Calculated properties

- SnSiO4 (space group R-3m, rhombohedral): SevenNet-0+D3(BJ) (machine-learned potential) C44 16.45 GPa, νH 0.385, polycrystalline P-wave velocity 7.162 km s⁻¹, transverse acoustic velocity vT in polycrystalline form 3.098 km s⁻¹, Debye temperature ΘD from the average sound velocity 370.0 K
- LiNbO3-type lithium metatantalate: SevenNet-l3i5 (machine-learned potential) C44 67.93 GPa [measured: C44 = 96 GPa]
- elemental iron (space group Fm-3m, cubic): r2SCAN meta-GGA (remark: doubtful) C44 281.2 GPa, νH 0.250, polycrystalline P-wave velocity 7.842 km s⁻¹, transverse acoustic velocity vT in polycrystalline form 4.528 km s⁻¹, Debye temperature ΘD from the average sound velocity 696.6 K [measured: Fe (Im-3m): longitudinal speed of sound = 5.85 km/s (293 K, isotropic solid), transverse speed of sound = 3240 m/s (298 K, Armco iron); Fe (bcc, Im-3m): Poisson's ratio = 0.293; Fe (phase not stated): Debye temperature = 453 K (calorimetric, average over temperature range)]
- LaNdO3 (space group P3m1, trigonal): SevenNet-l3i5 (machine-learned potential) C44 55.74 GPa, νH 0.368, polycrystalline P-wave velocity 4.892 km s⁻¹, transverse acoustic velocity vT in polycrystalline form 2.239 km s⁻¹, Debye temperature ΘD from the average sound velocity 297.2 K
- ScIn3O6 (space group R3, rhombohedral): SevenNet-0+D3(BJ) (machine-learned potential) C44 57.77 GPa, νH 0.341, polycrystalline P-wave velocity 6.114 km s⁻¹, transverse acoustic velocity vT in polycrystalline form 3.002 km s⁻¹, Debye temperature ΘD from the average sound velocity 429.8 K
- Ba2ZrSnO6 (space group P4/mmm, tetragonal): MACE-MPA-0 (machine-learned potential) C44 77.29 GPa
- InGaAs2 (space group P3m1, trigonal): PET-MAD-S 1.6 (machine-learned potential) C44 26.88 GPa, νH 0.270, Vickers hardness (empirical model) 4.780 GPa, polycrystalline P-wave velocity 4.306 km s⁻¹, transverse acoustic velocity vT in polycrystalline form 2.419 km s⁻¹, Debye temperature ΘD from the average sound velocity 271.7 K
- AuAgSn2 (space group P-6m2, hexagonal): PET-OMat-S (machine-learned potential) C44 20.31 GPa
- Hf3Cu4Ga2 (space group P-62m, hexagonal): PET-OMAD-S (machine-learned potential) C44 88.93 GPa, νH 0.289, polycrystalline P-wave velocity 4.398 km s⁻¹, transverse acoustic velocity vT in polycrystalline form 2.394 km s⁻¹, Debye temperature ΘD from the average sound velocity 320.1 K
- w-aluminium nitride, using the GaN cell parameters: PET-OMAD-S (machine-learned potential) C44 101.3 GPa, νH 0.183, polycrystalline P-wave velocity 9.858 km s⁻¹, transverse acoustic velocity vT in polycrystalline form 6.138 km s⁻¹, Debye temperature ΘD from the average sound velocity 895.2 K [measured: unstrained AlN (P63mc): C44 = 124.6 GPa (single crystal, ultrasonic pulse-echo), Poisson's ratio = 0.25 (ceramic, hot-pressed), longitudinal speed of sound = 10.72 km/s (ceramic, hot pressed, 1% porosity), Debye temperature = 966 K (single crystal, from elastic constants, average of measured single-crystal elastic constants); unstrained AlN (wurtzite, P63mc): transverse speed of sound = 6333 m/s]
- metallic lithium (space group Im-3m, cubic): PBEsol+D3(BJ) C44 11.89 GPa, νH 0.369 [measured: C44 = 8.78 GPa (bcc, single crystal, 298 K), Poisson's ratio = 0.36 (bcc, 298 K)]
- CaCd2As2 (space group P-3m1): PET-MAD-S 1.6 (machine-learned potential) C44 25.80 GPa, νH 0.258, polycrystalline P-wave velocity 4.031 km s⁻¹, transverse acoustic velocity vT in polycrystalline form 2.303 km s⁻¹, Debye temperature ΘD from the average sound velocity 263.4 K
- SnGeSi14 (space group P-42m, tetragonal): GFN1-xTB (tight binding) C44 52.05 GPa
- In5GaN6 (space group P31m, trigonal): DFT (PBEsol) C44 53.05 GPa, νH 0.316, Vickers hardness (empirical model) 9.045 GPa, polycrystalline P-wave velocity 5.702 km s⁻¹, transverse acoustic velocity vT in polycrystalline form 2.958 km s⁻¹, Debye temperature ΘD from the average sound velocity 402.3 K
- GaB3P4 (space group P-43m, cubic): DFT (PBE) C44 126.2 GPa, νH 0.171, Vickers hardness (empirical model) 16.69 GPa, polycrystalline P-wave velocity 9.051 km s⁻¹, transverse acoustic velocity vT in polycrystalline form 5.702 km s⁻¹, Debye temperature ΘD from the average sound velocity 778.9 K
- SnSi4Ge5 (space group I-4m2, tetragonal): PET-OMAD-S (machine-learned potential) C44 44.07 GPa, νH 0.273, Vickers hardness (empirical model) 5.575 GPa, polycrystalline P-wave velocity 5.196 km s⁻¹, transverse acoustic velocity vT in polycrystalline form 2.903 km s⁻¹, Debye temperature ΘD from the average sound velocity 340.7 K
- MgPbSe2 (space group R-3m): MACE-MPA-0 (machine-learned potential) C44 34.36 GPa, νH 0.280, polycrystalline P-wave velocity 3.714 km s⁻¹, transverse acoustic velocity vT in polycrystalline form 2.052 km s⁻¹, Debye temperature ΘD from the average sound velocity 231.4 K
- Mg2CuPAs (space group P3m1, trigonal): PET-OMAD-S (machine-learned potential) C44 22.85 GPa
- HgZnS2 (space group P4/mmm, tetragonal): PET-OMAD-S (machine-learned potential) C44 32.26 GPa, νH 0.328, polycrystalline P-wave velocity 4.119 km s⁻¹, transverse acoustic velocity vT in polycrystalline form 2.086 km s⁻¹, Debye temperature ΘD from the average sound velocity 264.8 K
- fcc copper: DFT (PBE) C44 79.18 GPa, νH 0.338, polycrystalline P-wave velocity 4.870 km s⁻¹, transverse acoustic velocity vT in polycrystalline form 2.409 km s⁻¹, Debye temperature ΘD from the average sound velocity 352.1 K [measured: C44 = 75 GPa (single crystal, 300 K), Poisson's ratio = 0.343 (annealed), longitudinal speed of sound = 4800 m/s (298 K, approximate typical value), transverse speed of sound = 2.33 km/s (annealed), Debye temperature = 315 K (fcc, 298 K)]
- SnGe (space group P63mc, hexagonal): SevenNet-0 (machine-learned potential) C44 11.45 GPa
- LuYO3 (space group P3m1, trigonal): SevenNet-l3i5 (machine-learned potential) C44 75.41 GPa, νH 0.387, polycrystalline P-wave velocity 4.970 km s⁻¹, transverse acoustic velocity vT in polycrystalline form 2.133 km s⁻¹, Debye temperature ΘD from the average sound velocity 302.6 K
- HfNb2TiSi4 (space group R3m, rhombohedral): MACE-MPA-0 (machine-learned potential) C44 109.5 GPa, νH 0.277, polycrystalline P-wave velocity 5.710 km s⁻¹, transverse acoustic velocity vT in polycrystalline form 3.171 km s⁻¹, Debye temperature ΘD from the average sound velocity 408.3 K
- Cd7ZnS4Te4 (space group R3m): PET-OMat-S (machine-learned potential) C44 12.44 GPa